First-principles data

evGW0@r2SCAN predicts that monoclinic ScGaAl2N4 in Cm, no. 8 has a theoretical band-gap energy of 4.7 eV.

PET-MAD-S 1.6 (machine-learned potential) predicts that monoclinic Ag2VPO6 in C2/m, no. 12 (-1% (100) biaxial strain) has an atomic volume of 12 Å³ per atom. Experiment gives unstrained Ag2VPO6 (C2/m) a volume of 12.33 Å³/atom (diffraction).

HSE06+BSE gives orthorhombic bismuth chloride (BiCl3) in Pmmn, no. 59 a median photon energy hν for optical transitions of 5.948 eV.

MACE-MPA-0 (machine-learned potential) predicts that hexagonal Fe2CoNi in P-6m2, no. 187 has an atomic volume of 12 Å³ per atom.

WC predicts that Ga2InPAs2 in P3m1 (remark: doubtful: the gap is so narrow that the bands may be crossed or inverted) has a theoretical direct gap E_g,dir of 0.048 eV.

vdW-DF-cx predicts that monoclinic NaCu7O4 in C2/m, no. 12 has a theoretical band-gap energy of 0.8 eV.

DD-r2SCANH predicts that PbCoF4 in C2/m has a theoretical band-gap energy of 6.0 eV.

HSE06+D3(BJ) gives monoclinic gold(III) chloride (AuCl3) in P2_1/c, no. 14 (+3% shear, axes [001] and [010]) a theoretical direct gap E_g,dir of 2.507 eV and a median photon energy hν for optical transitions of 6.001 eV.

PET-OMAD-S (machine-learned potential) predicts that triclinic LiAg3C4N4S4 in P1, no. 1 has an atomic volume of 17 Å³ per atom.

MACE-MPA-0 (machine-learned potential) predicts that orthorhombic Zr3AlN in Cmcm, no. 63 (uniaxial strain ε = -1.5% along [001]) has an atomic volume of 17 Å³ per atom.

MACE-MPA-0 (machine-learned potential) gives orthorhombic CsAgO2 in Pmmm, no. 47 a minimum optical phonon frequency ω_min at the Γ point (imaginary modes negative) of 29.17 1/cm.

r2SCAN meta-GGA predicts that Cd3HgTe4 in Amm2 has an atomic volume of 35 Å³ per atom.